DFT results

Compound  Space group  Method  Result  lab value
monoclinic ZrMo2O8  C2/c  r2SCAN  calculated logarithmic volume derivative of the minimum direct bandgap -1.65 eV; B 94.8 GPa  ZrMo2O8 (α, P-31c): bulk modulus = 17 GPa
monoclinic ZnBeS2  Cm  r2SCAN  calculated logarithmic volume derivative of the minimum direct bandgap -0.34 eV; B 86.3 GPa  -
triclinic FeGe(BO3)2  P-1  r2SCAN+U  calculated logarithmic volume derivative of the minimum direct bandgap -3.02 eV; d ln M/d ln V 0.01; B 170 GPa  -
rhombohedral BaSnF6  R-3  r2SCAN  calculated logarithmic volume derivative of the minimum direct bandgap -4.24 eV; B 43.1 GPa  -
triclinic C6H10N4O8S2Zn  P-1  r2SCAN+rVV10  calculated logarithmic volume derivative of the minimum direct bandgap 1.56 eV; B 31.1 GPa  -
monoclinic Li2Nb4O11  C2/c  r2SCAN  calculated logarithmic volume derivative of the minimum direct bandgap -2.35 eV; B 144 GPa  -
rhombohedral SrBi2SnO6  R3  r2SCAN  calculated logarithmic volume derivative of the minimum direct bandgap 0.30 eV; B 67.3 GPa  -
orthorhombic Mg6Sn2Si  Immm  r2SCAN  calculated logarithmic volume derivative of the minimum direct bandgap -0.17 eV; B 49.5 GPa  -
trigonal BiMgInCl6  P-31c  r2SCAN+rVV10  calculated logarithmic volume derivative of the minimum direct bandgap 4.18 eV; B 16.6 GPa  -
triclinic Ag4PdF7  P1  r2SCAN  calculated logarithmic volume derivative of the minimum direct bandgap -0.13 eV; d ln M/d ln V 0.36; B 62.7 GPa  -
tetragonal Ba3PtO4  I4/mmm  r2SCAN  calculated logarithmic volume derivative of the minimum direct bandgap -1.00 eV; B 83.4 GPa  -
LaGaO3  Pm-3m  r2SCAN  calculated logarithmic volume derivative of the minimum direct bandgap -1.46 eV; B 200 GPa  LaGaO3 (Pnma): bulk modulus = 172 GPa (isothermal equation of state from diffraction to 2.2 GPa)
orthorhombic ZnGeAsP  I212121  r2SCAN  calculated logarithmic volume derivative of the minimum direct bandgap -6.70 eV; B 76.9 GPa  -
monoclinic KMo5O13  P21  r2SCAN+U  calculated logarithmic volume derivative of the minimum direct bandgap 4.33 eV; d ln M/d ln V 0.16; B 117 GPa  -
orthorhombic TlNbV2O8  Pnma  r2SCAN  calculated logarithmic volume derivative of the minimum direct bandgap 0.88 eV; B 22.9 GPa  -
monoclinic Au2In2SeS3  C2  r2SCAN+rVV10  calculated logarithmic volume derivative of the minimum direct bandgap 2.84 eV; B 44.3 GPa  -